Computed values

Task: estimate the WC result for CoSn in P63/mmc.
Answer: magnetic moment per atom 0.38 μB per atom

Q: What does DFT (LDA) give for KMnO2 in I-4 (on the lattice of KCoO2)?
A: The magnetic moment per atom is 0.00 μB per atom.

Task: estimate the DFT (LDA) result for PdFePtNi in Pmmm.
Answer: magnetic moment per atom 1.09 μB per atom

Q: What does DFT (LDA) give for ordered CsCuCl1.5Br1.5 in Cm (remark: doubtful)?
A: The magnetic moment per atom is 0.00 μB per atom.

Task: estimate the PBE+U result for Gd2V2Cr2P5 in Ibam.
Answer: magnetic moment per atom 0.96 μB per atom

In the lab, unstrained Fe0.5Ni0.5 (alloy, Fm-3m) shows a saturation moment per atom of 1.69 μB (experimental value quoted from Swartzendruber et al.).
Task: estimate the DFT (LDA) result for L10 NiFe (+1.5% uniaxial strain along [001], other dimensions held).
Answer: magnetic moment per atom 1.59 μB per atom

Task: estimate the DFT-PBEsol result for RhCo4 in R-3m (+1% uniaxial strain along [0001]).
Answer: magnetic moment per atom 1.43 μB per atom

Task: estimate the rev-vdW-DF2 result for Fe3SSe2 in P4/nmm (+1.6% biaxial strain in the (001) plane, other dimensions held).
Answer: magnetic moment per atom 0.01 μB per atom

Task: estimate the DFT-r2SCAN result for TaCrN2 in P4/mmm.
Answer: magnetic moment per atom 0.74 μB per atom

Q: What does DFT-PBEsol give for a two-dimensional structure of RuFeBr6 (-0.8% biaxial strain in its plane) (remark: doubtful)?
A: The magnetic moment per atom is 0.47 μB per atom.

Q: What does DFT-PBE give for Fe2Co3Pt3 in P-4m2 (-0.8% biaxial strain in the (001) plane)?
A: The magnetic moment per atom is 1.54 μB per atom.

Task: estimate the DFT (LDA) result for WRuO4 in P-6m2.
Answer: magnetic moment per atom 0.08 μB per atom

Task: estimate the vdW-DF2 result for TaReS2Se2 in P3m1.
Answer: magnetic moment per atom 0.00 μB per atom

Task: estimate the PBE+U result for Fe2ReOsO8 in P2_1/m.
Answer: magnetic moment per atom 0.70 μB per atom

Q: What does DFT-PBE give for TiMoCoAl in F-43m?
A: The magnetic moment per atom is 0.73 μB per atom.

Q: What does DFT-PBE give for LaBiFe2O6 in R32?
A: The magnetic moment per atom is 0.65 μB per atom.

Q: What does DFT-PBEsol give for KYCrO3 in Imm2 (remark: not the ground state)?
A: The magnetic moment per atom is 0.51 μB per atom.

Q: What does rSCAN give for FeCoF2Cl2 in Cmmm?
A: The magnetic moment per atom is 0.18 μB per atom.

Task: estimate the optB88-vdW result for Sr2TiRuO6 in P4/mmm (at 6 GPa) (remark: doubtful).
Answer: magnetic moment per atom 0.06 μB per atom

Task: estimate the DFT-PBE result for ordered MnS0.5Te0.5 in R3m (+0.75% shear strain between [0001] and [11-20]).
Answer: magnetic moment per atom 2.42 μB per atom

Experimentally, SrCoO3 (Pm-3m) has a net moment of 0.5 μB/atom (on a bulk sample).
Q: What does DFT-PBEsol give for cubic perovskite SrCoO3 in Pm-3m (-1% biaxial strain in the (001) plane)?
A: The magnetic moment per atom is 0.51 μB per atom.

When Fe (Im-3m) is measured, the saturation moment per atom is 2.2 μB (bulk).
Task: estimate the WC result for Fe in Fm-3m (remark: doubtful).
Answer: magnetic moment per atom 0.00 μB per atom

Task: estimate the vdW-DF-C09 result for IrCoAl2 in P4/mmm.
Answer: magnetic moment per atom 0.04 μB per atom

Q: What does DFT-PBE give for Nb3Mn8Al in P3m1?
A: The magnetic moment per atom is 0.09 μB per atom.

Q: What does DFT-r2SCAN give for hexagonal gadolinium oxide in P-3m1 (-1% biaxial strain in the (0001) plane)?
A: The magnetic moment per atom is 2.80 μB per atom.

Task: estimate the PBE+U result for PdNi3F8 in R-3.
Answer: magnetic moment per atom 0.33 μB per atom

Task: estimate the DFT-PBE result for manganese dioxide in P4_2nm (+3% biaxial strain in the (001) plane, other dimensions held).
Answer: magnetic moment per atom 0.00 μB per atom

Task: estimate the DFT (LDA) result for LiMoPO5 in Pnma (+0.5% biaxial strain in the (100) plane).
Answer: magnetic moment per atom 0.20 μB per atom

Q: What does DFT-PBEsol give for CsCl-type AgGd?
A: The magnetic moment per atom is 3.62 μB per atom.

Task: estimate the r2SCAN+rVV10 result for BaMoP2O8 in C2/m (+0.8% biaxial strain in the (001) plane).
Answer: magnetic moment per atom 0.17 μB per atom

Q: What does DFT-PBEsol give for orthorhombic perovskite TiFeO3 (+2% biaxial strain in the (100) plane, other dimensions held) (remark: not the ground state)?
A: The magnetic moment per atom is 0.80 μB per atom.

As measured, Ni (Fm-3m) has a saturation moment per atom of 0.6 μB (bulk value).
Q: What does DFT-PBEsol give for hcp nickel in P6_3/mmc?
A: The magnetic moment per atom is 0.62 μB per atom.